DFT results

## Sc3Ag3VS8 (R-3m)
r²SCAN-L results
remark: doubtful: it includes the strain energy of another functional's geometry
enthalpy of formation: -1.2 eV per atom

## Cu2SnTe3 (Cmc2_1)
PET-MAD-S 1.6 (machine-learned potential) results
enthalpy of formation: -0.2 eV per atom
lab value: Cu2SnTe3 (phase not stated): formation enthalpy = -118.7 kJ/mol (298 K, EMF)

## Pu2Co (P-62m), +1.2% equibiaxial strain in (0001)
GGA-PBEsol results
out-of-plane strain normal to (0001): -2.083 %

## Sr3Mg2P4 (C2/m)
GGA-PBEsol results
V/N: 24 Å³ per atom

## InGa5P6 (Pmm2), +0.75% shear strain between [100] and [010]
GGA-PBEsol results
calculated band-gap energy: 1.3 eV

## Cu3Pt2Ni (P3m1)
PBEsol+DMFT results
largest long-lived d-shell local moment in the paramagnetic state: 0.521 Bohr magnetons
max. instantaneous d moment: 1.067 Bohr magnetons
quasiparticle mass enhancement: 2.033

## CaTlO3 (Pm-3m)
MACE-MPA-0 (machine-learned potential) results
lowest Γ-point phonon frequency excluding acoustic modes (imaginary reported as negative): -204.4 cm⁻¹

## Cs2FeBrF6 (I4/mmm), no spin
r2SCAN meta-GGA results
remark: doubtful: the cells may differ in a second way, such as a distortion that only some of them made, so their differences needn't come from the stated change
V/N: 19 Å³ per atom

## HfTiSe2Te2 (P3m1)
DFT-LDA results
remark: doubtful: it includes the strain energy of another functional's geometry
enthalpy of formation: -1.0 eV per atom

## Mg5Sc3 (Cmmm)
optB88-vdW results
DOS within ~0.2 eV of EF: 0.897 states/eV per atom

## CdSnBi2 (Fm-3m), external pressure of 1.5 GPa
r2SCAN meta-GGA results
calculated band-gap energy: 0.0 eV

## C16H8N2 (P-1), external pressure of 2 GPa
HSE06+D3(BJ) results
V/N: 9 Å³ per atom
lab value: C16H8N2 (P-1) at ambient pressure: volume = 10.38 Å³/atom (103 K, diffraction)